DFT results

| crystal | symmetry | system | functional | result | expt. |
|---|---|---|---|---|---|
| Li5TaO5 | C2/m | (110) surface | r²SCAN | γ_surf 0.8 J/m2 | - |
| Ba6BiAl(BO3)6 | P-3m1, #164 | - | r2SCAN+rVV10 | magnetization M 0.0 Bohr magnetons per atom | - |
| nickel titanate | R3c, #161 | - | r2SCAN+U | maximum local magnetic moment 1.67 Bohr magnetons; saturation magnetization 0.00 T; energy by which FM order is favored over the best competing order -7 meV per magnetic atom | NiTiO3 (R-3): ordered moment = 2.25 μB (for Ni), saturation moment per atom = 0.446 μB (in a saturating field, 1.5 K, pulsed-field magnetisation) |
| Ba3Sc8In3S16 | R-3m | - | r2SCAN+rVV10 | D_calc 3.77 g/cm3; formation energy with respect to competing phases 111 meV atom⁻¹; cohesive energy (E_coh) 5.20 eV/atom; N(EF) 0.16 per eV per atom | - |
| zirconium tetrachloride | P2/c, #13 | - | r2SCAN+rVV10 | D_calc 2.85 g/cm3; formation energy with respect to competing phases -430 meV atom⁻¹; cohesive energy (E_coh) 4.41 eV/atom | density = 2.803 g/cm³ (monoclinic, 288 K), cohesive energy = 4.28 eV per atom (heats of formation) |
| Ba2Nb2O5N | Pm, #6 | - | r²SCAN | cell volume per atom 14 Å³ per atom | - |
| Sn7Nb4O24 | P2/m, #10 | - | HSE | theoretical band gap 3.8 eV | - |
| Nb5O4 | I4/m | - | GGA-PBEsol | enthalpy of formation -1.5 eV/atom | - |